AgPdPtSi in P4mm by r²SCAN => electron-phonon resistivity at 300 K 8.3 μΩ cm
Hg3SSe2 in P3m1, at 2 GPa by Stillinger-Weber (force field) => lowest Γ-point phonon frequency excluding acoustic modes (imaginary reported as negative) 22.97 cm-1
V₂HfBaO₈ in P3̄m1 by PET-MAD-S 1.6 (machine-learned potential) => bulk modulus 69 GPa
La₂PAs in R3̄m by HSE (remark: doubtful: it includes the strain energy of another functional's geometry) => formation energy -1.81 eV atom⁻¹
B₄NP₂As in Pmm2 by HSE => calculated bandgap energy 1.17 eV
BeSr₂As₂ in Cmc2₁ by HSE => formation energy -1.01 eV atom⁻¹
rhombohedral NbKO₃, -1% biaxial strain in the (0001) plane by GGA-PBEsol => lowest Γ-point phonon frequency excluding acoustic modes (imaginary reported as negative) 174.8 cm-1, average high-frequency dielectric constant 5.604, isotropically averaged refractive index n(λ → ∞) 2.367, birefringence Δn (n_e − n_o) -0.068; vs experiment: unstrained NbKO3 (Amm2): electronic permittivity = 4.5 (single crystal, at 1060 nm, square of refractive index at 1.06 um), refractive index = 2.33 (at 633 nm); unstrained NbKO3 (orthorhombic, Amm2): size of the birefringence = 0.1789 (single crystal, at 532 nm)
CuLaO₂ in P6₃/mmc by PET-MAD-S 1.6+D3(BJ) (machine-learned potential) (remark: without LO-TO splitting) => highest optical phonon frequency at Γ 712 cm-1; vs experiment: CuLaO2 (3-layer polytype, R-3m): highest zone-centre phonon = 652 cm⁻¹ (powder, Raman)
AlSnMn in P4₂/mmc by GGA-PBEsol => single-crystal elastic constant C13 54.05 GPa, single-crystal elastic constant C33 283.8 GPa, single-crystal elastic constant C44 50.98 GPa, highest spin moment of any atom 1.660 μB, Voigt-Reuss-Hill Poisson ratio ν_VRH 0.235, longitudinal wave velocity of the polycrystalline aggregate 5.288 km s⁻¹
Zn₅Se₂Te₃ in R3m by Stillinger-Weber (force field) => bulk modulus 70 GPa
Ta₃P₅ in Cmcm, +3% biaxial strain in the (010) plane by HISS+SOC => calculated bandgap energy 0.00 eV
Ba3NF3 in P21/m by PBEsol+D3 => electron effective mass 0.61 m0